{"formula": "tetragonal AgInS2", "measured": "volume = 24.16 Å³/atom (diffraction)", "xc": "r2SCAN+D3(BJ)", "volume [Å3/atom]": 24.2}
{"formula": "MgZn2As2", "sg": "#12", "xc": "SevenNet-0 (machine-learned potential)", "volume [Å3/atom]": 19.7}
{"formula": "NiAgIn4", "sg": "#123", "xc": "DFT (PBEsol)", "volume [Å3/atom]": 21.2}
{"formula": "LuInB2O6", "sg": "#148", "xc": "OFR2", "volume [Å3/atom]": 10.9}